formula; space group; system; experiment; theory; remark; result
Sr2TiZrO6; P4/mmm; -; -; rigid-ion Morse (force field); -; V/N 13.3 A^3/atom
Ga3AsSb2; P3m1; uniaxial [1-100] strain of +2.4%; -; PBEsol; -; mean transverse strain ε_trans -0.578 %
Zn3CdO4; Pm; uniaxial [010] strain of +2%, laterally clamped; -; MACE-MPA-0 (machine-learned potential); -; "E(ε) − E(0) 2.590 meV per atom; longitudinal stress in uniaxial tension (+) or compression (−) 3.055 GPa"
Mg4As2Se; P-6m2; -; -; revPBE+D3(BJ); -; wavenumber of the lowest-lying optical phonon at the Brillouin zone centre (negative if imaginary) -65.95 cm-1
WHfO4; P4/mmm; +3% equibiaxial strain in (110); -; PBEsol; -; V/N 10.5 A^3/atom
Ru2TaTi; P4/mmm; same cell size and shape as TiWRu2; -; PBEsol; -; "D(E) averaged from about 0.2 eV below to about 0.2 eV above E_F 0.764 states/eV per atom; mean Fermi speed 4.217 10⁵ m/s"
SnHfSi2O8; P2; +2% equibiaxial strain in (010); -; r2SCAN; -; electron effective mass m* 0.47 m_0
MoW3O12; I4mm; -; -; PBE; doubtful; hole effective mass (harmonic mean over directions) 1.623 m_0
NbHfSr2O6; P4/mmm; -; -; SevenNet-l3i5 (machine-learned potential); without LO-TO splitting; maximum zone-center phonon frequency (no LO-TO splitting) 703 cm-1
Ni2Pd3PtSi3; Amm2; -; -; PBEsol; -; D(E) averaged from about 0.2 eV below to about 0.2 eV above E_F 0.214 states/eV per atom
AlBNP; P-6m2; -; -; HSE06@PBE; -; theoretical minimum direct band gap 0.785 eV
sobolevskite (PdBi); P63/mmc; on the lattice of PdTe; -; PBEsol; -; "mean nearest-neighbour (NN) spacing 2.781 Å; mean distance d_avg of the 6 nearest atoms from the Bi site 2.781 Å"
Cs2Ge2Cl3Br3; P-4m2; at 2 gigapascals; -; HSE06; -; theoretical bandgap 0.99 eV
HfSiO4 (hafnium silicate); F-43m; -; HfSiO4 (I41/amd): volume 10.73 Å³/atom (diffraction); AM05; -; V/N 23.0 A^3/atom
GaInLu2O6; P-6m2; -; -; PBEsol; without LO-TO splitting; maximum zone-center phonon frequency (no LO-TO splitting) 685 cm-1
SnHfSe4; -; two-dimensional (2D) nanosheet, same cell size and shape as HfSnS4; -; r2SCAN; -; wavenumber of the lowest-lying optical phonon at the Brillouin zone centre (negative if imaginary) 43.19 cm-1